Calculated properties

compound & symmetry & case & theory & remark & result & experimental value \\
\hline
orthorhombic TiVO$_4$ & Cmmm & - & PBE & - & average volume per atom 10.4 A^3/atom & - \\
monoclinic Zn$_4$CdS$_3$Se$_2$ & Cm & substitutional As on the Se site (site 2 of 2), sublattice concentration 1/6 & vdW-DF-cx & doubtful & ΔE$_{sub}$ 1.99 eV & - \\
orthorhombic CuLaOS & Cmme & substitutional Mg on the Cu site, +0.5% equibiaxial strain parallel to (110), Mg doping level 25% & LAK & doubtful & total spin moment m$_s$ of the cell 0.460 μB; largest on-site spin moment 0.032 μB & - \\
InSb$_3$Se$_2$STe$_3$ & - & freestanding sheet & revPBE & doubtful & CBM depth below vacuum 4.59 eV & - \\
tetragonal Al$_2$GaAs$_3$(100) surface & I$\bar{4}$m2 & 4.0 Å slab & PBEsol & - & average nearest-neighbor distance 2.404 Å; distance between the top and bottom atomic planes of the slab 2.925 Å; shortest interatomic distance d$_{min}$ 2.397 Å & - \\
hexagonal TaN & P$\bar{6}$2m & - & PBE & - & average volume per atom 11.5 A^3/atom & volume = 11.34 Å³/atom (diffraction) \\
cubic Ta$_2$Si & Fm$\bar{3}$m & - & r2SCAN & - & electronic density of states near the Fermi level (within about 0.4 eV) 0.577 states/eV per atom & - \\
trigonal ordered Ga$_{0.25}$Al$_{0.75}$As(11$\bar{2}$0) surface & P$\bar{3}$m1 & 9.3 Å slab & r2SCAN & - & electronic density of states near the Fermi level (within about 0.2 eV) 0.317 states/eV per atom & - \\
1T-Nb$_2$CS$_2$ & - & freestanding sheet, 2L & LDA & - & work function φ 5.79 eV & - \\
monoclinic HfMgO$_3$ & C2/m & - & MACE-MPA-0 (machine-learned potential) & - & modulus of rigidity (Hill average) 52.16 GPa; Hill Young's modulus E$_H$ 137.6 GPa; Γ-point frequency of the computational cell's topmost phonon branch 706.4 cm^-1; ν (Hill average) 0.319; longitudinal acoustic velocity (polycrystalline average) 5.500 km/s; S-wave velocity of the polycrystalline material 2.834 km/s & - \\
monoclinic MoSTe & Pm & substitutional Bi on the Te site (site 2 of 4), with 25% bismuth & LAK & - & electronic density of states near the Fermi level (within about 0.4 eV) 0.409 states/eV per atom & - \\
tetragonal CaSrPBr & P4/mmm & - & PET-OMAD-S+D3(BJ) (machine-learned potential) & - & average volume per atom 26.0 A^3/atom & - \\
alpha-SnO & P4/nmm & freestanding sheet, 2L & rev-vdW-DF2 & - & average nearest-neighbor distance 2.244 Å; z$_{max}$ − z$_{min}$ of the atomic positions 7.259 Å; mean interlayer d-spacing 4.906 Å & - \\
monoclinic ZrHfGe$_2$O$_8$ & C2 & neutral F in an interstitial position, 24-atom simulation cell & r2SCAN & - & total spin moment m$_s$ of the cell 1 μB; largest on-site spin moment 0.262 μB & - \\
CsCl-type RbI & - & - & PBE & - & calculated largest energy gap near the Fermi level 3.590 eV; calculated gap between the highest occupied and lowest unoccupied levels 3.590 eV & RbI (rocksalt, Fm-3m): band gap = 6.1 eV \\
hexagonal CuBi & P6$_3$/mmc & - & WC & - & electronic density of states near the Fermi level (within about 0.2 eV) 0.408 states/eV per atom; Fermi velocity averaged over the Fermi surface 8.528 10⁵ m/s & - \\
monoclinic Mg$_8$S$_6$SeTe & Cm & - & PBEsol & - & average distance from Mg to its 4 nearest neighbors 2.506 Å & - \\
beta-Sn$_3$N$_4$(10$\bar{1}$0) surface & - & 7.6 Å slab & MACE-MPA-0+D3(BJ) (machine-learned potential) & - & specific surface energy 1.33 J/m² & - \\
L12 PtPd$_3$ & - & - & rSCAN & doubtful & electronic density of states near the Fermi level (within about 0.4 eV) 1.532 states/eV per atom & - \\
defect chalcopyrite Ga$_2$HgSe$_4$ & - & neutral Se-on-Ga antisite (site 2 of 2), 35-atom supercell, referenced to the pure elements & PET-OMat-S (machine-learned potential) & - & ΔE$_f$ 3.09 eV & - \\
Hf2ZrSe3Te3 & P3m1 & neutral Hf vacancy (site 2 of 2), 36-atom cell & LDA & - & electronic density of states near the Fermi level (within about 0.4 eV) 0.311 states/eV per atom & - \\
B27 TiSi(100) surface & - & 9.8 Å slab & PBE & - & average nearest-neighbor distance 2.465 Å; distance between the top and bottom atomic planes of the slab 8.174 Å; shortest interatomic distance d$_{min}$ 2.387 Å & - \\
BiInS3 & P21/m & (010) surface, 5.8 Å film & PBEsol & - & average nearest-neighbor distance 2.465 Å; distance between the top and bottom atomic planes of the slab 4.062 Å; shortest interatomic distance d$_{min}$ 2.340 Å & - \\
SnSb2S2Te2 & R3m & sheet, 2 layers & LDA & doubtful & CBM depth below vacuum 5.16 eV & - \\
Au2Cu3 & C2/m & (001) surface, 11.1 Å film & PBEsol & - & specific surface energy 1.39 J/m² & Cu0.6Au0.4 (alloy): mean surface energy = 0.93 J/m² (1123 K) \\
PdNiSi & P3m1 & - & SevenNet-0 (machine-learned potential) & - & formation energy per atom -0.50 eV/atom & - \\
NaLiTa2O6 & R3 & - & r2SCAN & - & formation energy per atom -2.87 eV/atom & - \\
half-Heusler PtMnSb & - & substitutional Ge on the Sb site, sublattice concentration 1/8 & PBE & - & electronic density of states near the Fermi level (within about 0.4 eV) 0.327 states/eV per atom; spin polarisation near the Fermi level 57.70 %; total spin moment m$_s$ of the cell 31.36 μB; largest on-site spin moment 3.897 μB & - \\
monoclinic BiSb$_3$Se$_3$Te$_3$ & Cm & substitutional As on the Se site (site 2 of 3), sublattice concentration 1/9 & PBE+D3 & doubtful: it includes the strain energy of another functional's geometry & ΔE$_{sub}$ 0.95 eV & - \\
ZrGeO4 & I41/a & - & WC & doubtful: it includes the strain energy of another functional's geometry & formation energy per atom -2.65 eV/atom & - \\
hexagonal VAlC$_2$(11$\bar{2}$0) surface & P6$_3$mc & 6.6 Å slab & PBEsol & - & specific surface energy 2.17 J/m² & - \\
MoO$_2$ & - & (100) slab, ~9 Å thick, outermost O replaced by Se & PW91 & - & calculated VBM–CBM gap 0.00 eV & - \\